Computed values

Q: What does DFT (PBE) give for FeNaK2F6 (Fm-3m)?
A: The mass per unit volume is 2.971 g/cm3, the nearest-neighbor distance averaged over all atoms is 2.200 Å, the unit-cell parameter a is 8.462 Å and the K-site bond length averaged over the 12 nearest neighbours is 2.996 Å.
In the lab, it shows a = 8.323 Å (elpasolite, X-ray diffraction).

Q: What does DFT (PBE) give for TiSi2O6 (C222) (C222 configuration, 33% heteroatomic pairs)?
A: The mass per unit volume is 2.310 g/cm3, the nearest-neighbor distance averaged over all atoms is 1.676 Å, the unit-cell parameter a is 5.303 Å, the cell parameter along the b axis is 9.155 Å and the c-axis lattice parameter is 11.85 Å.

Task: estimate the PBE+D3(BJ) result for ordered Nb0.5Ta0.5MoS4 (P-6m2).
Answer: mass per unit volume 5.561 g/cm3, nearest-neighbor distance averaged over all atoms 2.433 Å, unit-cell parameter a 3.226 Å, c-axis lattice parameter 23.93 Å and Ta-site bond length averaged over the 6 nearest neighbours 2.451 Å

Q: What does DFT (PBE) give for CSi2 (P3m1)?
A: The mass per unit volume is 2.989 g/cm3, the nearest-neighbor distance averaged over all atoms is 1.991 Å, the unit-cell parameter a is 2.844 Å, the c-axis lattice parameter is 21.63 Å and the C-site bond length averaged over the 4 nearest neighbours is 1.759 Å.

Q: What does DFT (PBE) give for InNaSe2 (R-3m)?
A: The mass per unit volume is 4.926 g/cm3, the nearest-neighbor distance averaged over all atoms is 2.866 Å, the unit-cell parameter a is 4.038 Å, the c-axis lattice parameter is 21.18 Å and the In-site bond length averaged over the 6 nearest neighbours is 2.804 Å.
Experiment gives InNaSe2 (R-3m) a = 3.972, c = 20.89 Å (CsCl2I type).

Q: What does DFT (PBEsol) give for ordered Ca0.5Sr0.5HfO3 (P4/mmm)?
A: The mass per unit volume is 7.104 g/cm3, the nearest-neighbor distance averaged over all atoms is 2.203 Å, the unit-cell parameter a is 4.079 Å, the c-axis lattice parameter is 8.157 Å and the Ca-site bond length averaged over the 12 nearest neighbours is 2.870 Å.

Q: What does PBE+D3(BJ) give for GeSSe (P-3m1)?
A: The mass per unit volume is 4.886 g/cm3, the nearest-neighbor distance averaged over all atoms is 2.495 Å, the unit-cell parameter a is 3.500 Å, the c-axis lattice parameter is 11.77 Å and the Ge-site bond length averaged over the 6 nearest neighbours is 2.495 Å.
In experiments on GeSSe (α), the density is 4 g/cm³.

Task: estimate the DFT (PBE) result for PdNi3Si8 (Cmmm).
Answer: mass per unit volume 4.946 g/cm3, nearest-neighbor distance averaged over all atoms 2.372 Å, unit-cell parameter a 7.782 Å, cell parameter along the b axis 11.28 Å, c-axis lattice parameter 3.879 Å and Pd-site bond length averaged over the 8 nearest neighbours 2.475 Å

Task: estimate the DFT (PBE) result for Cd3Ta (Pm-3m).
Answer: mass per unit volume 10.91 g/cm3, nearest-neighbor distance averaged over all atoms 3.032 Å, unit-cell parameter a 4.289 Å and Cd-site bond length averaged over the 12 nearest neighbours 3.032 Å

Task: estimate the DFT (PBE) result for Hf2PbBaO6 (P4/mmm).
Answer: mass per unit volume 9.090 g/cm3, nearest-neighbor distance averaged over all atoms 2.257 Å, unit-cell parameter a 4.177 Å, c-axis lattice parameter 8.349 Å and Hf-site bond length averaged over the 6 nearest neighbours 2.088 Å

Q: What does DFT (PBE) give for ordered Zr0.5Hf0.5N (Pmmn)?
A: The mass per unit volume is 10.38 g/cm3, the nearest-neighbor distance averaged over all atoms is 2.254 Å, the unit-cell parameter a is 3.223 Å, the cell parameter along the b axis is 4.566 Å, the c-axis lattice parameter is 6.472 Å and the Hf-site bond length averaged over the 6 nearest neighbours is 2.260 Å.

Task: estimate the PBE+D3(BJ) result for ordered GeS1.25Se0.75 (P3m1).
Answer: mass per unit volume 4.664 g/cm3, nearest-neighbor distance averaged over all atoms 2.470 Å, unit-cell parameter a 3.476 Å, c-axis lattice parameter 23.40 Å and Ge-site bond length averaged over the 6 nearest neighbours 2.474 Å

Q: What does DFT (PBEsol) give for Sc3TiN4 (Pm-3m)?
A: The mass per unit volume is 4.682 g/cm3, the nearest-neighbor distance averaged over all atoms is 2.196 Å, the unit-cell parameter a is 4.391 Å and the Ti-site bond length averaged over the 6 nearest neighbours is 2.196 Å.

Q: What does DFT (PBE) give for ordered GaAs0.75Sb0.25 (Amm2) (remark: doubtful)?
A: The mass per unit volume is 5.095 g/cm3.

Q: What does rev-vdW-DF2 give for ordered Sn0.5Ge0.5S (P4mm)?
A: The mass per unit volume is 4.570 g/cm3, the nearest-neighbor distance averaged over all atoms is 2.615 Å, the unit-cell parameter a is 4.750 Å, the c-axis lattice parameter is 4.114 Å and the S-site bond length averaged over the 4 nearest neighbours is 2.653 Å.

Task: estimate the DFT (PBE) result for NaCeO2 (I41/amd).
Answer: mass per unit volume 5.107 g/cm3, nearest-neighbor distance averaged over all atoms 2.416 Å, unit-cell parameter a 4.777 Å, c-axis lattice parameter 11.12 Å and Ce-site bond length averaged over the 6 nearest neighbours 2.416 Å
In experiments on it, a = 4.779 Å (1.5 K, neutron powder diffraction).

Q: What does DFT (LDA) give for ZrMg2GeO6 (R3)?
A: The mass per unit volume is 4.996 g/cm3, the nearest-neighbor distance averaged over all atoms is 1.941 Å, the unit-cell parameter a is 5.117 Å, the c-axis lattice parameter is 13.57 Å and the Zr-site bond length averaged over the 6 nearest neighbours is 2.102 Å.

Task: estimate the DFT (PBEsol) result for tetragonal SnTiO3 (P4mm).
Answer: mass per unit volume 5.515 g/cm3, nearest-neighbor distance averaged over all atoms 1.952 Å, unit-cell parameter a 3.797 Å, c-axis lattice parameter 4.482 Å and Sn-site bond length averaged over the 12 nearest neighbours 2.822 Å

Task: estimate the DFT (PBE) result for β-Zr2N2S.
Answer: mass per unit volume 5.523 g/cm3 and unit-cell parameter a 3.619 Å
When it is measured, a = 3.611, c = 12.818 Å (diffraction).

Task: estimate the DFT (PBEsol) result for cubic PbCsF3 ([001] axis strained uniaxially by +1%).
Answer: mass per unit volume 5.911 g/cm3, nearest-neighbor distance averaged over all atoms 2.602 Å, minimum distance from Pb to its nearest neighbors 2.398 Å, d_max from Pb to its first coordination shell 2.426 Å and average transverse strain -0.175 %
In the lab, unstrained PbCsF3 (Pm-3m) shows a density of 6 g/cm³.

Q: What does DFT (PBE) give for GaAl3Sr (Cccm)?
A: The mass per unit volume is 3.543 g/cm3, the nearest-neighbor distance averaged over all atoms is 2.801 Å, the unit-cell parameter a is 6.332 Å, the cell parameter along the b axis is 11.09 Å and the c-axis lattice parameter is 6.360 Å.

Q: What does DFT (PBE) give for Pt3Cu5 (P2/m)?
A: The mass per unit volume is 13.98 g/cm3, the nearest-neighbor distance averaged over all atoms is 2.608 Å, the unit-cell parameter a is 4.502 Å, the cell parameter along the b axis is 2.753 Å, the c-axis lattice parameter is 8.899 Å and the angle between the a and c axes of the conventional cell is 103.5 deg.

Task: estimate the DFT (PBEsol) result for AgCo (P-6m2) (AFM stacking of FM (10-10) layers).
Answer: mass per unit volume 10.10 g/cm3 and nearest-neighbor distance averaged over all atoms 2.611 Å

Task: estimate the DFT (PBEsol) result for SnHfO4 (Cmmm).
Answer: mass per unit volume 8.085 g/cm3, nearest-neighbor distance averaged over all atoms 2.075 Å, unit-cell parameter a 6.780 Å, cell parameter along the b axis 6.835 Å, c-axis lattice parameter 3.202 Å and Hf-site bond length averaged over the 6 nearest neighbours 2.079 Å